- Ti3W2Zn intermetallic (#123), (110) surface, 6.7 Å thin film: hybrid DFT (HSE06) calculated electronic band gap 0.00 eV
- barium titanium selenide (Ba2TiSe4) (#139), (100) surface, 12.3 Å thin film: r2SCAN+SOC (remark: doubtful: the cell's symmetry or starting geometry may have kept it from a lower structure) electron affinity χ 4.27 eV
- CaCu3SiGe3O12 (R-3): DFT (PBEsol) arithmetic mean of the Voigt and Reuss shear moduli 135.7 GPa, aggregate Young's modulus Y (VRH) 339.5 GPa, ω_max(Γ) of the simulation cell 712.7 1/cm, highest spin magnetic moment among all atomic sites 0.615 μB, excess enthalpy over a mechanical mixture of Im-3 CaCu3Ge4O12 and Im-3 CaCu3Si4O12 5.964 meV atom⁻¹, Poisson's ratio (Voigt–Reuss–Hill average) 0.251
- Sc6HfTi3N8 (Cm): DFT (PBEsol) average volume per atom 11.9 Å^3/atom
- MgCd2SeTe2 (#156), neutral Te monovacancy (site 1 of 4), simulation box of 36 atoms: DFT (r2SCAN) average displacement of first-nearest-neighbor atoms away from the defect site -0.412 Å, maximum displacement of a host atom from its unrelaxed position 1.107 Å
- scandium nickel phosphide (Sc2Ni12P7) (#174): HISS density of states within about 0.4 eV of the Fermi energy 0.338 states/eV per atom
- ordered K0.5Na0.5CuTe(11-20) surface (#164), 11.0 Å thin film: HISS calculated lowest direct bandgap 2.554 eV
- Sr2AgCuO4 (P4/mmm): SevenNet-0 (machine-learned potential) arithmetic mean of the Voigt and Reuss shear moduli 44.35 GPa, aggregate Young's modulus Y (VRH) 113.7 GPa, elastic tensor component C11 211.0 GPa, elastic tensor component C12 71.50 GPa, elastic tensor component C13 31.74 GPa, elastic tensor component C33 127.4 GPa
- TiIn2 intermetallic (#65), (010) surface, 13.1 Å thin film: DFT (r2SCAN) γ_surf 1.04 J m⁻²
- RuRh2Pd intermetallic (#166), (11-20) surface, 9.4 Å thin film: DFT (r2SCAN) electron work function 4.62 eV
- La7BiSb2N2 (#139): r2SCAN+SOC (remark: doubtful: it includes the strain energy of another functional's geometry) formation energy from the elements -1.24 eV per atom
- Sc3Pt2Au intermetallic (#123), neutral Pt antisite on the Au site, simulation box of 24 atoms: DFT (r2SCAN) average displacement of first-nearest-neighbor atoms away from the defect site -0.042 Å, maximum displacement of a host atom from its unrelaxed position 0.043 Å
- Ti2NiP (P21/m), (001) surface, 12.9 Å film: DFT (PBEsol) γ_surf 2.52 J m⁻²
- IrNi intermetallic (#166), (10-10) surface, 4.6 Å thin film: DFT (r2SCAN) density of states within about 0.2 eV of the Fermi energy 1.744 states/eV per atom
- Pt2Sn (I4/mmm), (100) surface, 7.8 Å film: HSEsol calculated electronic band gap 0.00 eV
- In2AlAsSb2(100) surface (#119), 8.8 Å thin film: r2SCAN+rVV10 ionization potential 4.92 eV
- Cr4ZnC2P(11-20) surface (#187), 7.2 Å thin film: MACE-MPA-0 (machine-learned potential) γ_surf 2.05 J m⁻²
- hafnium vanadium oxide (HfV2O6) (#12): hybrid DFT (HSE06) formation energy from the elements -2.94 eV per atom
- niobium antimonide (Nb3Sb) (#223): DFT (PBEsol) average volume per atom 17.9 Å^3/atom [experiment: volume = 18.19 Å³/atom (diffraction)]
- ordered W0.5Mo0.5Se2 (#160), neutral Se monovacancy (site 3 of 4), simulation box of 24 atoms: DFT (r2SCAN) calculated max. energy gap near EF 0.286 eV, calculated energy gap between occupied and unoccupied states 0.286 eV [experiment: W0.5Mo0.5Se2 (monolayer, P63/mmc): optical gap = 1.57 eV (monolayer, 300 K, photoluminescence)]
- MnFe (P-6m2), Cr substituting for Fe, 1 in 18: DFT (r2SCAN) a 2.450 Å, length of lattice vector c 3.906 Å, average nearest-neighbor distance at the 12-coordinate dopant site 2.447 Å, lattice volume change on a per-atom basis 0.457 %
- Sr2ZnPAs(100) surface (#36), 8.4 Å thin film: optB88-vdW ionization potential 3.37 eV
- molybdenum antimonide (Mo3Sb) (#223): SG4 ω_max(Γ) of the simulation cell 247.6 1/cm, Poisson's ratio (Voigt–Reuss–Hill average) 0.311, longitudinal sound speed in the polycrystalline material 6.042 km/s, transverse wave speed cT in a polycrystalline solid 3.167 km/s, Debye temperature from elastic constants 416.7 K
- ordered InP0.75Sb0.25 (#38), substitutional As on the Sb site, 1 out of 4: DFT (PBEsol) substitutional energy -0.45 eV
- MnFe2Co intermetallic (#187): DFT (PBEsol) formation energy from the elements -0.02 eV per atom
- SrMgAg2Ga2 (P-3m1): PET-OMat-S (machine-learned potential) lowest optical phonon frequency at Γ (imaginary shown as negative) 58.35 1/cm
- Pd5AuIn4 intermetallic (#123), neutral Pd monovacancy (next to 4 Au, 4 In and 6 Pd), simulation box of 40 atoms: DFT (r2SCAN) density of states within about 0.4 eV of the Fermi energy 0.314 states/eV per atom
- spinel Mg2VO4, substitutional Br on the O site, 1 out of 16: DFT (PBEsol) density of states within about 0.4 eV of the Fermi energy 0.324 states/eV per atom, spin polarization P close to the Fermi level 99.18 %, net magnetic moment of the simulation cell (spin only) 5 μB, highest spin magnetic moment among all atomic sites 1.206 μB
- Au5Zn2 intermetallic (#15), (001) surface, 11.0 Å thin film: DFT (r2SCAN) density of states within about 0.2 eV of the Fermi energy 0.277 states/eV per atom
- Ge2Bi2STe4 (#160), neutral S antisite on the Te site (next to 3 Bi), 36-site supercell, all Δμ = 0 relative to the elemental phases: hybrid DFT (HSE06) (remark: doubtful: it includes the strain energy of another functional's geometry) E_form -0.02 eV
- ordered W0.25Mo0.75SeTe (#8): r2SCAN+D3(BJ)-ATM (remark: doubtful) electron band mass 0.61 m0
- Ga4N3As (#6), neutral As monovacancy (site 1 of 2), simulation box of 32 atoms: mBEEF density of states within about 0.4 eV of the Fermi energy 0.065 states/eV per atom